First-principles data

Formula; Symmetry; Case; measured; Theory; Remark; V/N [Å3/atom]
AuEu₂Sb₃Zn₂; P6₃/mmc, hexagonal; under 0.5 GPa; -; CHGNet 0.3.0 (machine-learned potential); -; 26.5
VPtS2Te2; P2/m; -; -; rev-vdW-DF2; -; 22.3
LuZnSbO; P4/nmm; -; -; GGA-PBEsol; -; 18.4
ordered Zr₀.₇₅Ti₀.₂₅Se₂; Cmmm, orthorhombic; -; -; MACE-MPA-0 (machine-learned potential); -; 26.4
MgAu2SiS2Se2; C2; -; -; HSE12s; doubtful: it relaxed to a cell whose proportions differ from the given one's by over 8%; 24.5
Mg2Cd3S3Se2; R3m; -; -; GGA-PBEsol; -; 25.2
C₃₀H₁₂O₄; P1̄, triclinic; under 4 GPa; C30H12O4 (P-1) at ambient pressure: volume 9.64 Å³/atom (100 K, diffraction); rVV10; -; 8.2
Sn2PtS3Se3; P3m1; at 3 GPa; -; rev-vdW-DF2; -; 21.2
C₃Ge₂Si₄Sn; Imm2, orthorhombic; ε_biax = -1% in the (100) plane; -; GFN1-xTB (tight binding); -; 16.1
AlCr₂Mn₃; P4/mmm, tetragonal; -; -; MACE-MPA-0 (machine-learned potential); -; 11.8
LaPRh; I4₁md, tetragonal; -; -; GGA-PBEsol; -; 19.9
CrN (chromium(III) nitride); P6₃/mmc, hexagonal; -; CrN (Fm-3m): volume 8.92 Å³/atom (diffraction); MACE-MPA-0 (machine-learned potential); -; 8.1
Ga₇N₂P₅; I4̄m2, tetragonal; under uniaxial strain of +0.75% in the [001] direction; -; GGA-PBEsol; -; 17.3
NiCr2SnO6; R3; -; -; GGA-PBEsol; -; 10.2
Al₉Mn₂Sr; P6/mmm, hexagonal; -; -; PET-OMat-S (machine-learned potential); doubtful: it relaxed to a cell whose proportions differ from the given one's by over 8%; 18.0
CSi₅; R32, rhombohedral; -; -; N12; -; 15.3